Calculated properties

compound  space group  method  result  lab value
Li2AuGe  F-43m  DFT-r2SCAN  mean density of states in a window of roughly ±0.2 eV centred on EF 0.251 states/eV per atom; ⟨vF⟩ 9.978 10⁵ m/s  -
wurtzite mercury telluride  -  DFT-PBEsol  C44 11.44 GPa; Poisson's ratio (Hill) 0.351; polycrystalline longitudinal sound velocity 2.756 km s⁻¹; isotropic aggregate VS 1.319 km s⁻¹; Debye temperature (elastic) 135.5 K  HgTe (F-43m): Poisson's ratio = 0.344 (isotropic average of measured elastic constants), longitudinal speed of sound = 2.76 km/s (298 K), Debye temperature = 147 K